{"formula": "Ti4Ag3Au5", "sg": "I4mm, No. 107", "case": "ordering with I4mm symmetry, 60% of pairs unlike", "xc": "PBEsol", "volume [Å³/atom]": 16.7}
{"formula": "MnCoP", "sg": "P4/nmm, No. 129", "xc": "MACE-MPA-0 (machine-learned potential)", "volume [Å³/atom]": 11.8, "measured": "MnCoP (Pnma): volume 11.64 Å³/atom (diffraction)"}
{"formula": "beta-beryllium monoxide", "case": "ε_biax = +1% in the (100) plane", "xc": "r²SCAN", "volume [Å³/atom]": 7.2, "measured": "unstrained BeO (P42/mnm): volume 6.97 Å³/atom (diffraction)"}
{"formula": "Hg6S4SeTe", "sg": "P3m1, No. 156", "xc": "PET-OMat-S (machine-learned potential)", "volume [Å³/atom]": 29.2}